{"compound": "In₈Ga₇Al₁₆RuO₄₈", "space_group": "C2", "method": "r2SCAN", "V/N [Å3/atom]": 11.6}
{"compound": "Ti5Rh6Cu", "space_group": "Immm", "method": "r2SCAN", "V/N [Å3/atom]": 14.4}
{"compound": "W₂Al₃Ge", "space_group": "C2", "method": "r2SCAN", "V/N [Å3/atom]": 15.0}
{"compound": "Na₂ZnSiS₄", "space_group": "I-4", "method": "HSE06", "V/N [Å3/atom]": 22.4}
{"compound": "Nb₄Rh₄P₄H", "space_group": "Pm", "system": "non-spin-polarized", "method": "r2SCAN", "V/N [Å3/atom]": 13.3}
{"compound": "CaNi₂Si₃", "space_group": "I4/mmm", "method": "r2SCAN", "V/N [Å3/atom]": 15.3}
{"compound": "CuMg₂GaS₄", "space_group": "I-42m", "method": "HSE06", "V/N [Å3/atom]": 20.8}
{"compound": "BaNiSi2", "space_group": "Cmcm", "method": "r2SCAN", "V/N [Å3/atom]": 20.4}
{"compound": "Ba16Hf7RuO32", "space_group": "P4/mmm", "method": "PBE0", "V/N [Å3/atom]": 16.5}
{"compound": "manganic fluoride (MnF₃)", "space_group": "R-3c", "method": "r2SCAN", "V/N [Å3/atom]": 13.5, "measured": "MnF3 (C2/c): volume 12.55 Å³/atom (diffraction)"}
{"compound": "K3Ta4O12", "space_group": "Im-3m", "method": "r2SCAN", "V/N [Å3/atom]": 13.2}
{"compound": "Ba2PdCu", "space_group": "R3m", "method": "r2SCAN", "V/N [Å3/atom]": 37.2}